{"formula": "MnFe₂Ni₃", "sg": "C2/m", "xc": "MEAM (force field)", "volume [Å³ per atom]": 11.6}
{"formula": "CsLiZnF₄", "sg": "P4/mmm", "xc": "PET-OMat-S (machine-learned potential)", "volume [Å³ per atom]": 17.3}
{"formula": "rock-salt NbC", "sg": "Fm-3m", "case": "at 3 GPa", "xc": "PBEsol", "volume [Å³ per atom]": 10.9, "experimental value": "NbC (Fm-3m) at ambient pressure: volume 11.16 Å³/atom (diffraction)"}
{"formula": "AgCu₂I₃", "sg": "I4̄m2", "xc": "PET-OMat-S (machine-learned potential)", "volume [Å³ per atom]": 30.4}
{"formula": "Zn2AsF", "sg": "R3m", "case": "at 2 GPa", "xc": "LDA", "volume [Å³ per atom]": 14.9}
{"formula": "nickeline (NiAs)", "sg": "P63/mmc", "xc": "PBEsol", "volume [Å³ per atom]": 13.9, "experimental value": "volume 14.07 Å³/atom (diffraction)"}
{"formula": "ScAlO₃ (scandium orthoaluminate)", "sg": "C2/c", "xc": "MACE-MPA-0 (machine-learned potential)", "volume [Å³ per atom]": 9.7, "experimental value": "ScAlO3 (Pnma): volume 9.30 Å³/atom (283 K, diffraction)"}
{"formula": "Zr₆FeTe₂", "sg": "P6̄2m", "case": "uniaxial strain ∥ [11̄00]: +1.5%", "xc": "PET-OMat-S (machine-learned potential)", "volume [Å³ per atom]": 21.4}
{"formula": "Sc₃YGa₂N₆", "sg": "Cm", "xc": "PBEsol", "volume [Å³ per atom]": 13.4}
{"formula": "PbSnO₂", "sg": "R3m", "xc": "MACE-MPA-0 (machine-learned potential)", "volume [Å³ per atom]": 19.0}
{"formula": "ordered W₀.₅Mo₀.₅O₃", "sg": "P2₁", "case": "uniaxial strain ∥ [100]: +1.5%", "xc": "r²SCAN", "volume [Å³ per atom]": 13.8}
{"formula": "Fe₃CoB₂", "sg": "Fmm2", "case": "(010) plane strained biaxially by -0.8%", "xc": "LDA", "volume [Å³ per atom]": 8.2}
{"formula": "Cd₂GeZnSe₄", "sg": "Amm2", "case": "at a pressure of 6 GPa", "xc": "LDA", "volume [Å³ per atom]": 19.7}
{"formula": "Tl₃Cu₅O₄", "sg": "C2", "xc": "PBEsol", "volume [Å³ per atom]": 17.6}
{"formula": "LaCuSbCl", "sg": "R3m", "xc": "revPBE", "volume [Å³ per atom]": 39.8}
{"formula": "SnP₂", "sg": "Pa3̄", "xc": "revTPSS", "volume [Å³ per atom]": 20.9}